DFT results

Gd₃AuB₄ (space group #71) | PBE+U | energy of formation: -0.18 eV/atom
Sc₅InN₆ (space group #164) | DFT-PBEsol | density: 5.152 g/cm³ | mean distance to the nearest neighbour: 2.240 Å | lattice constant a: 3.188 Å | lattice constant c: 15.51 Å | mean distance from the In site to its 6 nearest neighbours: 2.298 Å
Ag₅CuSn₂ (space group #25) | DFT-PBEsol | density of states within about 0.2 eV of the Fermi level: 0.282 states/eV per atom
TiSnS₄ (space group #65), in the HfSnS₄ lattice | DFT-PBEsol | mean distance to the nearest neighbour: 2.474 Å | mean distance from the Ti site to its 6 nearest neighbours: 2.457 Å
Nb5C2N3 (space group C2/m) | PET-OMat-S (machine-learned potential) (remark: without LO-TO splitting) | top optical phonon: 648 cm-1
BN, nanosheet, strained +0.75% along both in-plane axes | DFT-PBEsol | lowest optical phonon at the zone centre (negative if imaginary): 804.4 cm⁻¹
ZrNbSi₂ (space group #47) | DFT-r2SCAN | density of states within about 0.2 eV of the Fermi level: 0.521 states/eV per atom
ZrGeO₄ (space group #65) | MACE-MPA-0 (machine-learned potential) | volume: 11.5 Å³/atom; vs measured: ZrGeO4 (I41/a): volume = 10.41 Å³/atom (diffraction)
ordered Sc₀.₅In₀.₅N (space group #166) | optB88-vdW | theoretical smallest direct gap: 2.362 eV
HfTi₃CN (space group #38), -3% strain along [100], no Poisson relaxation | DFT-PBEsol | mean distance to the nearest neighbour: 2.082 Å | shortest distance from C to its first shell of neighbours: 2.061 Å | longest distance from C to its first shell of neighbours: 2.210 Å
Sc₂LuAlO₆ (space group #146) | DFT-r2SCAN | lowest optical phonon at the zone centre (negative if imaginary): 160.6 cm⁻¹
ZnTe (space group #186) | DFT-PBEsol | volume: 27.9 Å³/atom; vs measured: ZnTe (F-43m): volume = 28.22 Å³/atom (diffraction)